First-principles data

In3P2As (10-10) surface (space group P63mc, No. 186), film 3.6 angstroms in thickness
functional: mBEEF
ionization energy: 5.5 eV

Co2AuSn (space group Pmmm, No. 47), subjected to +1% equibiaxial strain parallel to (100), a {110} plane of the underlying tetragonal lattice
functional: HSE06
remark: doubtful: it relaxed to a cell whose proportions differ from the given one's by over 8%
near-Fermi-level density of states (DOS, window half-width ≈ 0.4 eV): 0.259 states/eV per atom
spin polarization near EF: -10.39 %
highest spin moment of any atom: 2.030 Bohr magnetons

Ti8CN4 (space group R-3m)
functional: PBEsol
a-axis lattice constant: 5.946 Å
unit-cell edge length c: 14.55 Å

AlPS3Se (space group P1, No. 1), As_S (site 2 of 3), 1/18 substitution
functional: PBEsol
total spin magnetic moment of the cell: 1 Bohr magnetons
highest spin moment of any atom: 0.338 Bohr magnetons

KAs4O6Br (space group P6/mmm, No. 191), Sn_As, 1/12 substitution
functional: SCAN
total spin magnetic moment of the cell: 1 Bohr magnetons
highest spin moment of any atom: 0.339 Bohr magnetons

Rh5CoAl4 (space group P4/mmm, No. 123)
functional: HSE06
remark: doubtful: it includes the strain energy of another functional's geometry
E_form: -1.2 eV per atom

B2 NiAl (space group Pm-3m, No. 221), vanadium incorporated on the Ni sublattice, 1/16 substitution
functional: HSE06
near-Fermi-level density of states (DOS, window half-width ≈ 0.4 eV): 0.346 states/eV per atom

cubic ZnO2
functional: PBEsol+U
computed E_gap: 2.4 eV
experiment: ZnO2 (Pa-3): band gap 4.6 eV (nanostructure, optical absorption)

chalcopyrite CuAlS2 (space group I-42d, No. 122), Fe_Cu, 1/8 substitution
functional: MACE-MPA-0 (machine-learned potential)
substitution energy E_sub: 1.0 eV

SrIrNiSb2 (100) surface (space group P4/nmm, No. 129), film 13.6 angstroms in thickness
functional: HSE06
electron work function: 4.1 eV

Li4HfTi3Rh4Pb4 (space group P-43m)
functional: LAK
E_form: -0.4 eV per atom

CrPtPd6 (space group P4/mmm, No. 123), Ga_Pt, 1/4 substitution
functional: HSE06
substitution energy E_sub: -2.3 eV

Pt10CdSbSi2 (space group I4/mmm, No. 139)
functional: HSE06
polycrystalline longitudinal sound velocity: 4.367 km s⁻¹
transverse sound velocity vt of the polycrystalline aggregate: 2.122 km s⁻¹
θD from the mean sound velocity: 282.9 K

rhombohedral Bi, Ge_Bi, 1/32 substitution
functional: PBEsol
remark: doubtful
near-Fermi-level density of states (DOS, window half-width ≈ 0.4 eV): 0.318 states/eV per atom

Fe5Pt4Ni (space group Pmmm, No. 47)
functional: r²SCAN
near-Fermi-level density of states (DOS, window half-width ≈ 0.2 eV): 0.585 states/eV per atom
spin polarization near EF: -47.56 %
highest spin moment of any atom: 3.171 Bohr magnetons

Pd4CuSn (space group C2/m, No. 12), V_Cu×, cell size N_atoms = 36
functional: HSE06
near-Fermi-level density of states (DOS, window half-width ≈ 0.4 eV): 0.308 states/eV per atom